{"formula": "ZnSc2PbO6", "sg": "P-6m2, hexagonal", "xc": "DFT-PBEsol", "calculated band gap E_g [eV]": 0.0}
{"formula": "Hf3Ti2Ga3", "sg": "P63/mcm, hexagonal", "case": "+1.2% biaxial strain in the (0001) plane", "xc": "PET-OMAD-S (machine-learned potential)", "average volume per atom [Å3/atom]": 18}
{"formula": "WAsBr", "case": "atomically thin sheet, +0.5% biaxial strain in its plane", "xc": "rev-vdW-DF2", "remark": "doubtful", "EA [eV]": 5.0}
{"formula": "wurtzite LiF", "expt.": "LiF (rock-salt, Fm-3m): band gap 14.0 eV (approximate)", "xc": "HSE06@PBE", "calculated direct gap E_g,dir [eV]": 9.677}
{"formula": "CsRbMn2O3", "sg": "Pnma, orthorhombic", "xc": "PBE+U", "average volume per atom [Å3/atom]": 24}
{"formula": "InGa3S4", "sg": "P3m1", "xc": "r2SCAN+rVV10", "conduction-band effective mass [mₑ]": 0.56}
{"formula": "wurtzite CdSe", "expt.": "volume 28.05 Å³/atom (diffraction)", "xc": "DFT-PBEsol", "average volume per atom [Å3/atom]": 28}
{"formula": "Hf2Au", "sg": "I4/mmm, tetragonal", "case": "+4.5% biaxial strain in the (001) plane", "xc": "revPBE", "calculated band gap E_g [eV]": 0.0}
{"formula": "PbSi7C8", "sg": "P3m1, trigonal", "case": "at 10 GPa", "xc": "DFT-PBEsol", "a-axis length [Å]": 3.100, "unit-cell parameter c [Å]": 20.52, "ρ [g cm⁻³]": 4.860, "mean NN distance [Å]": 1.872, "distance from lead to the closest atom in its first coordination shell [Å]": 2.093, "longest Pb–X distance (X = first-shell neighbor) [Å]": 2.236}
{"formula": "CuPt-ordered InGaAs2", "case": "-1.5% biaxial strain in the (0001) plane", "xc": "DFT-PBEsol", "remark": "without LO-TO splitting", "top zone-centre optical mode [cm-1]": 254}
{"formula": "ScBN2", "sg": "R3m, rhombohedral", "xc": "WC", "average volume per atom [Å3/atom]": 10}
{"formula": "Ge2Sc2Te5", "sg": "P-3m1, trigonal", "xc": "DFT-r2SCAN", "remark": "doubtful", "conduction-band effective mass [mₑ]": 0.58}
{"formula": "CdZnSSe", "sg": "P3m1", "xc": "DFT-PBE", "elastic constant C33 [GPa]": 106.7, "elastic constant C44 [GPa]": 17.70, "ν_H": 0.330, "polycrystalline longitudinal sound velocity [km/s]": 4.039, "aggregate shear-wave velocity V_S [km/s]": 2.034, "elastic-constant Debye temperature T_D [K]": 233.1}
{"formula": "CdHgZn2S4", "sg": "Cm, monoclinic", "xc": "AM05", "E_f [eV per atom]": -0.6}
{"formula": "AlBNP", "sg": "P-6m2", "case": "-3% uniaxial strain along [11-20]", "xc": "PBE+D3(BJ)", "average volume per atom [Å3/atom]": 14}
{"formula": "Si3CGe2", "sg": "P3m1", "case": "+2.25% biaxial strain in the (0001) plane", "xc": "PET-OMat-S (machine-learned potential)", "strain energy per atom [meV/atom]": 9.880, "mean biaxial stress (tension positive) [GPa]": 3.807}